We ran SevenNet-l3i5 (machine-learned potential) on orthorhombic Al2 Ni1 Pt1 in Pmn2₁, #31 and found that its formation energy from the elements is -0.8 eV atom⁻¹.
We ran PBE on Zn4Sn2SiGeN8 in P1 and found that its effective mass of electrons is 0.14 m0.
We ran PBE on the (100) surface of LaFePtSi2 in I-4m2 (8.2 Å film) (remark: doubtful) and found that its vacuum work function is 4.0 eV.
When a Ta dopant on a Zr site in orthorhombic ordered Zr₀.₅Ti₀.₅Si₂ in F222, #22 (1 out of 6) is calculated with r2SCAN, the mean density of states in a window of roughly ±0.4 eV centred on E_F is 0.318 states/eV per atom.
We ran PBE0@PBE on a 2D form of tetragonal O2 Pb1 Sn1 in P4/nmm, #129 (layer count 4) and found that its theoretical minimum direct band gap is 2.894 eV.
When neutral interstitial Si in 6R-calcium disilicide in R3̄m, #166 (supercell size: 24 atoms) is calculated with PBEsol, the mean density of states in a window of roughly ±0.4 eV centred on E_F is 0.260 states/eV per atom.
We ran PBE+D3(BJ)+SOC on a 2D form of trigonal CuI (copper iodide) in P3m1, #156 (layer count 2) and found that its theoretical band-gap energy is 2.0 eV. Experiment gives bulk CuI (zincblende, F-43m) a band gap of 3.1 eV.
We ran r2SCAN on titania-II in Pbcn, #60 and found that its volume is 10 A^3/atom. In experiments on TiO2 (P42/mnm), the volume is 10.39 Å³/atom (300 K, diffraction).
We ran PBEsol on the (101̄0) facet of rhombohedral Ni1 Ru1 in R3̄m, #166 (thickness t = 5.2 Å) and found that its vacuum work function is 4.9 eV.
We ran rev-vdW-DF2 on a 2D form of rhombohedral MgIn₂Se₄ (magnesium indium selenide) in R3̄m, #166 (1-layer slab) and found that its conduction band minimum below the vacuum level is 4.8 eV.
When monoclinic Al4 As2 Ga2 P1 Sb3 in Pm, #6 is calculated with PBE+D3(BJ), the volume is 25 A^3/atom.
We ran vdW-DF2 on a neutral W vacancy in WTiS2Te2 in P-6m2 (24-atom cell) and found that its maximum spin magnetic moment on a single atom is 0.019 μ_B.
We ran PBEsol on a neutral vacancy on the Li sublattice in orthorhombic Li₂FeCl₄ (lithium iron(II) chloride) in Cmmm, #65 (supercell size: 28 atoms) and found that its average outward relaxation of the first-neighbor shell around the defect is 0.037 Å and its largest host-atom relaxation distance is 0.143 Å.
When trigonal As1 Bi3 Ca2 Mg4 in P3m1, #156 is calculated with HSEsol, the theoretical largest gap near E_F is 0.998 eV and the theoretical occupied-unoccupied gap is 0.998 eV.
We ran PBE on χ-WCo₃ and found that its volume is 12 A^3/atom. When it is measured, the volume is 11.69 Å³/atom (diffraction).
When a 2D form of rhombohedral ordered GaTe₀.₅Se₀.₅ in R3m, #160 (1-layer slab) is calculated with LDA (remark: doubtful), the ionization potential is 5.2 eV.
We ran PET-OMAD-S (machine-learned potential) on the (11-20) surface of Mo2N in R-3m (5.8 Å film) and found that its surface energy is 3.2 J/m².
When a N dopant on a C site in 3C-silicon carbide (1 out of 16) is calculated with PBE, the lattice constant a is 4.376 Å, the average distance from the impurity site to the 4 nearest atoms is 1.923 Å and the per-atom volume change ΔV/V_0 is -0.822 %.
We ran PBE on a neutral vacancy on the Sn sublattice in rutile stannic oxide in P4₂/mnm, #136 (24-atom cell, Sn-rich growth conditions) and found that its E_f is 11.6 eV.
We ran r2SCAN on tetragonal Ga2 In2 K1 in I4/mmm, #139 and found that its mean density of states in a window of roughly ±0.4 eV centred on E_F is 0.280 states/eV per atom.
We ran PBE on Al substituting for Ge in LaAuGe in P63mc (12.5% Al) and found that its mean density of states in a window of roughly ±0.4 eV centred on E_F is 0.332 states/eV per atom.
We ran PBEsol+D3(BJ) on a 2D form of Janus SnSSe in P3m1, #156 (layer count 4) (remark: doubtful: the gap is so narrow that the bands may be inverted) and found that its effective mass of electrons is 0.33 m0.
When the (11-20) surface of Ti2CN in R-3m (9.0 Å film) is calculated with r2SCAN, the average nearest-neighbor distance ⟨d_NN⟩ is 2.051 Å, the geometric slab thickness excluding atomic radii is 7.613 Å and the min. internuclear distance is 1.994 Å.
When neutral Au on the Mg site in CsCl-type MgAu (supercell size: 32 atoms) is calculated with r2SCAN, the average outward relaxation of the first-neighbor shell around the defect is 0.074 Å and the largest host-atom relaxation distance is 0.074 Å.
We ran PBE on MgPb4SnSe4S2 in P2/m and found that its mean interatomic distance between sulfur and its 6 nearest neighbouring atoms is 2.963 Å and its mean interatomic distance between selenium and its 6 nearest neighbouring atoms is 3.035 Å.
We ran HSE06@PBE on the (001) facet of tetragonal ordered Ge₀.₅Si₀.₅O₂ in P4̄2₁m, #113 (thickness t = 11.2 Å) and found that its theoretical band-gap energy is 2.9 eV.
When cubic Ba2 O6 Ti1 Zr1 in Fm3̄m, #225 is calculated with PBE, the theoretical largest gap near E_F is 2.413 eV and the theoretical occupied-unoccupied gap is 2.413 eV. Measurements on Ba2 O6 Ti1 Zr1 (alloy, Pm-3m) find a band gap of 3.3 eV (diffuse reflectance).
When I substituting for Te (next to 3 Sc) in Sc2Ge2Te5 in P-3m1 (1 in 20) is calculated with LDA (remark: doubtful), the net μ_spin per cell is 0.001 μ_B and the maximum spin magnetic moment on a single atom is 0.000 μ_B.
When neutral Pt on the Pd site (next to 9 Pd and 3 Pt) in rhombohedral Pd4 Pt1 in R3̄m, #166 (35-atom cell, Pd-rich growth conditions) is calculated with PBEsol, the E_f is 0.0 eV.
We ran SevenNet-0 (machine-learned potential) on monoclinic Co1 Mn3 Ni2 Pt2 in C2/m, #12 (remark: doubtful: it relaxed to a cell whose proportions differ from the given one's by over 8%) and found that its bulk modulus B is 140 GPa.
We ran PBEsol on an Ag dopant on a Cu site in hexagonal Cu3 Ni3 Sn2 in P6̄m2, #187 (x_Ag = 16.7%) and found that its lattice constant a is 5.363 Å, its c is 4.272 Å, its average distance from the impurity site to the 12 nearest atoms is 2.694 Å and its per-atom volume change ΔV/V_0 is 2.768 %.
We ran r2SCAN on cubic As1 K2 O6 Ta1 in Fm3̄m, #225 and found that its volume is 11 A^3/atom.